r²SCAN, intrinsic part, bands filled at 300 K run on Tl6IO12 in R-3 finished: unconventional spin Hall conductivity (r²SCAN, spin polarisation along the spin flow) = 3 ħ/e S/cm, spin-Hall conductivity (SHC) at the r²SCAN level = 1 ħ/e S/cm
DFT (r2SCAN) run on SrRh2Ga3 in Cmcm, (010) facet finished: specific surface energy = 1.13 J/m²
r²SCAN, from the elastic constants run on Bi6CoO12 in P-1 finished: longitudinal sound velocity v_l (polycrystalline average) = 3.62 km s⁻¹, polycrystalline shear wave velocity v_s = 1.97 km s⁻¹, elastic Debye temperature = 263 K
r²SCAN+rVV10 run on InAsSe in Pbam finished: atomic volume = 27.0 Å^3/atom
DFT (r2SCAN) run on K4ReO5 in I4, (101) facet (remark: perhaps lowered by a distortion) finished: specific surface energy = 0.30 J/m²
DFT (r2SCAN) run on BeZnSn2Sb4 in I-4 finished: atomic volume = 29.8 Å^3/atom
DD-RSH-CAM with spin-orbit coupling run on Bi2ZnO4 in C2/m finished: calculated DD-RSH-CAM minimum direct gap minus fundamental gap = 0.39 eV
vdW-DF-cx run on TaW8 in I4/mmm finished: net spin moment = 0.00 μ_B/atom
DFT (PBEsol) run on zirconium(IV) silicate in I41/amd, temperature: 300, grain: 20 finished: phonon contribution to the thermal conductivity along c at room temperature (Peierls–Boltzmann equation, GGA-PBEsol) = 23.17 W/m·K; vs experiment: thermal conductivity = 0.0392 W/(cm K) (zircon, single crystal, along c, 318.8 K, natural crystal with some impurity)
r²SCAN+rVV10 run on SrHg2Se2S in Cmc21 finished: calculated minimum direct band gap = 1.26 eV
DFT (r2SCAN) run on ScHf2NbCo8 in R3m finished: bulk modulus = 178 GPa
DFT (r2SCAN) run on Sr2FeO3 in Immm finished: calculated minimum direct band gap = 1.31 eV
HSEsol run on PbBi2S4 in Pnma finished: atomic volume = 24.4 Å^3/atom; vs experiment: volume = 25.19 Å³/atom (diffraction)
hybrid DFT (HSE06) run on Ca5Al2As6 in Pbam finished: calculated bandgap = 0.95 eV
the free ion's multiplets run on PrY3Zn2 in P4/mmm finished: μ_eff (free f ion, 300 K) = 3.6 μB
DFT (r2SCAN) run on Fe7Ni2 in P-3m1 finished: crystallographic density D_x = 8.10 g/cm³, energy relative to the most stable decomposition products = 23 meV per atom, atomization energy per atom = 4.70 eV/atom, DOS(E_F) = 0.57 per eV per atom
r²SCAN+U with the gap of HSE06, with independent particles run on Zn2V4O9 in C2/c finished: imaginary part of the film's refractive index at 248 nm = 0.68, n_film(248 nm) = 2.84
DFT (r2SCAN) run on olivine-type Cd2GeO4 in Pnma finished: crystallographic density D_x = 6.22 g/cm³, energy relative to the most stable decomposition products = -33 meV per atom, atomization energy per atom = 4.02 eV/atom; vs experiment: density = 6.4 g/cm³ (olivine, direct density measurement)
DFT (r2SCAN) run on Hf2Te3 in R-3 finished: atomic volume = 28.1 Å^3/atom
r²SCAN, for the best-conducting or the mean polarisation run on Sc4TiN5 in I4/mmm finished: lowest plasmon excitation energy (polarization-averaged or polarized along the best-conducting direction) = 1.30 eV
DFT (r2SCAN) run on L12 yttrium trialuminide finished: E_form = -0.44 eV/atom; vs experiment: YAl3 (P63/mmc): formation enthalpy = -186 kJ/mol (give or take 0.019, at 298 K, by high-temperature Calvet calorimetry)
G0W0 from r²SCAN run on Au4In3Sn in Pmm2 finished: hot-electron lifetime at 2 eV (G0W0) = 14.8 fs, λ_IMFP of electrons at an energy of 2 eV (G0W0) = 16.8 nm, λ_IMFP of electrons at an energy of 5 eV (G0W0) = 3.1 nm, τ_h at 2 eV (G₀W₀) = 15.1 fs, inelastic scattering length of holes at 2 eV in the G0W0 approximation = 13.4 nm
DFT (PBEsol) run on Y4Ga2O in P21/m finished: net spin moment = 0.00 μ_B/atom
AMSET without the carriers' screening of phonons (r²SCAN's bands fitted to HSE06's, with spin-orbit coupling) run on ordered Cd0.8Zn0.2Te in R3m finished: n-type carrier mobility at room temperature computed with AMSET = 538 cm² V⁻¹ s⁻¹, (S²σ)_max (n-type, T = 300 K, AMSET) = 3.3 μW/(cm K²), AMSET thermopower at n = 10¹⁹ cm⁻³ and T = 300 K = -80 uV/K, zT_max (n-type, 300 K, assumed κ_lat) = 0.09, AMSET electron mobility along the second-best axis at room temperature = 576 cm² V⁻¹ s⁻¹, polar optical phonon scattering rate of electrons in the pure crystal at room temperature = 26.7 per ps; vs experiment: Cd0.8Zn0.2Te (alloy, F-43m): electron mobility = 1350 cm²/(V s) (single crystal, 298 K, drift mobility, undoped, high-pressure Bridgman, time of flight)